First-principles data

Calculations on monoclinic Be2Cd3STe4 in Cm, #8 with r2SCAN+D3(BJ) yield a volume of 27.1 Å³ per atom.
Calculations on CdI2-type silicon disulfide with HSE06+D3 yield a volume of 18.3 Å³ per atom. As measured, SiS2 (I-42d) has a volume of 21.34 Å³/atom (diffraction).
Calculations on Co3Al2B2 in Cmmm with r2SCAN yield a volume of 9.6 Å³ per atom.
Calculations on hexagonal Al6NiCo in P-6m2, #187 with MACE-MPA-0 (machine-learned potential) yield a volume of 14.0 Å³ per atom.
Calculations on rhombohedral SrGe2P2 in R-3m, #166 (ε_[0001] = +1.5%, uniaxial) with rev-vdW-DF2 yield a volume of 22.5 Å³ per atom.
With PBEsol, we obtain for tetragonal Al2SiSe in I-42d, #122 (at p = 4 GPa) a volume of 22.1 Å³ per atom.
With r2SCAN, we obtain for monoclinic VTiMnSe4 in Cm, #8 (parallel magnetic moments) a volume of 20.7 Å³ per atom.
Calculations on tetragonal Au5AgPd2Hf4 in I4mm, #107 (I4mm site ordering, fraction of unlike pairs = 50%) with PBEsol yield a volume of 17.5 Å³ per atom.
With r2SCAN, we obtain for trigonal Ga3Cd3Si2SbO14 in P321, #150 a volume of 12.1 Å³ per atom.
With r2SCAN, we obtain for orthorhombic Ti2Ca2S3O3 in Fmm2, #42 a volume of 16.0 Å³ per atom.
Calculations on monoclinic ordered Y2S0.5Te2.5 in C2/m, #12 with MACE-MPA-0 (machine-learned potential) yield a volume of 33.5 Å³ per atom.
With Stillinger-Weber (force field), we obtain for Zn3SSeTe in Imm2 a volume of 23.8 Å³ per atom.
With r2SCAN, we obtain for double perovskite Ba2YSbO6 in Fm-3m a volume of 15.0 Å³ per atom.
With PET-MAD-S 1.6 (machine-learned potential), we obtain for monoclinic Bi2Sc6SbTe3 in C2/m, #12 (-1.5% biaxial strain parallel to (001)) a volume of 25.7 Å³ per atom.
With PBEsol, we obtain for Ba6SbP5 in P31m a volume of 34.0 Å³ per atom.
Calculations on hexagonal chromium monosulfide in P63/mmc, #194 with MACE-MPA-0 (machine-learned potential) (remark: not the ground state) yield a volume of 14.3 Å³ per atom. Experiment gives it a volume of 14.81 Å³/atom (diffraction).
With SCAN, we obtain for monoclinic ordered SnS0.25Se0.75 in C2/m, #12 (ε_[001] = -0.8%, uniaxial) a volume of 26.3 Å³ per atom.
Calculations on spinel trinickel tetraselenide (+1.5% biaxial strain parallel to (001)) with HSE06 yield a volume of 17.4 Å³ per atom. As measured, unstrained Ni3Se4 (C2/m) has a volume of 16.79 Å³/atom (diffraction).
With rev-vdW-DF2, we obtain for rhombohedral Ge3Bi2Se6 in R3m, #160 (at p = 2 GPa) a volume of 24.5 Å³ per atom.
Calculations on rhombohedral Al3GaBAs5 in R3m, #160 (R3m site ordering, fraction of unlike pairs = 14%) with PET-MAD-S 1.6+D3(BJ) (machine-learned potential) yield a volume of 20.7 Å³ per atom.
With SevenNet-0 (machine-learned potential), we obtain for Hf2PtGe in P21/m a volume of 18.9 Å³ per atom.
Calculations on CdI2-type hafnium diselenide (ε_[1-100] = +4.5%, uniaxial) with LDA yield a volume of 23.6 Å³ per atom.
With GFN1-xTB (tight binding), we obtain for orthorhombic MoNb2TaS8 in Pmm2, #25 (at p = 1.5 GPa) (remark: doubtful: this method may have relaxed the cell to another structure than the given one) a volume of 16.3 Å³ per atom.
With r2SCAN, we obtain for cubic barium titanium selenide in Pm-3m, #221 a volume of 25.8 Å³ per atom.